Computed values

[rigid-ion Morse (force field)] ZrTiO4 in P2/c: average volume per atom = 12.8 Å³ per atom
[PET-OMat-S+D3(BJ) (machine-learned potential)] 3R-molybdenum disulfide, at p = 0.5 GPa: average volume per atom = 17.3 Å³ per atom [measured: MoS2 (R3m) at ambient pressure: volume 17.61 Å³/atom (diffraction)]